DFT results

We ran optB88-vdW on zinc-blende GaAs (F-43m) and found that its atomic volume is 24.1 Å³ per atom. Experiment gives GaAs (F-43m) a volume of 22.59 Å³/atom (diffraction).

When Cs2O (P6_3/mmc) is calculated with MACE-MPA-0 (machine-learned potential), the atomic volume is 32.0 Å³ per atom. Experimentally, Cs2O (R-3m) has a volume of 33.10 Å³/atom (diffraction).

When SiSe2 (Ibam) (at 8 GPa) is calculated with PET-MAD-S 1.6+D3(BJ) (machine-learned potential), the atomic volume is 21.4 Å³ per atom.

When Ga3AlO6 (Cm) (+1.6% uniaxial strain along [010]) is calculated with PET-MAD-S 1.6+D3(BJ) (machine-learned potential), the atomic volume is 10.2 Å³ per atom.

When Mg3Zn2S5 (Immm) (-3% uniaxial strain along [010]) is calculated with PET-OMat-S (machine-learned potential), the atomic volume is 17.2 Å³ per atom.

We ran PET-MAD-S 1.6 (machine-learned potential) on Mg5HgSTe2Se3 (Cm) (-2.4% biaxial strain in the (100) plane) and found that its atomic volume is 27.9 Å³ per atom.

We ran PBEsol on In2GaAlSe6 (P-6m2) (at 1 GPa) and found that its atomic volume is 23.9 Å³ per atom.

We ran PBE+D3(BJ) on Sb2SSe2 (P3m1) (at 3 GPa) and found that its atomic volume is 24.4 Å³ per atom.

When Mo4IrPt3 (Pmm2) (-2.25% biaxial strain in the (001) plane) is calculated with PET-MAD-S 1.6 (machine-learned potential), the atomic volume is 14.6 Å³ per atom.

When beta-brass (CuZn) (Pm-3m) is calculated with SevenNet-l3i5 (machine-learned potential), the atomic volume is 13.0 Å³ per atom. In the lab, it shows a volume of 12.77 Å³/atom (diffraction).

We ran vdW-DF-C09 on HfAuGa (P-6m2) (+1.5% biaxial strain in the (0001) plane) and found that its atomic volume is 17.9 Å³ per atom.

We ran r2SCAN on Ti5CN4 (I4/m) (-0.8% biaxial strain in the (001) plane) and found that its atomic volume is 9.5 Å³ per atom.

We ran PBE+D3(BJ) on Sb4SSe3I4 (Pm) and found that its atomic volume is 30.2 Å³ per atom.

When Li2SnMn3O8 (Cc) is calculated with PBE+U, the atomic volume is 10.8 Å³ per atom.

When In2Ga5As7 (P1) (-1.2% biaxial strain in the (100) plane) is calculated with PBE (remark: doubtful: it relaxed to a cell whose proportions differ from the given one's by over 8%), the atomic volume is 24.9 Å³ per atom.

We ran PBEsol on Li2AuSn (F-43m) (at 3 GPa) and found that its atomic volume is 16.1 Å³ per atom. When Li2AuSn (F-43m) at ambient pressure is measured, the volume is 16.68 Å³/atom (diffraction).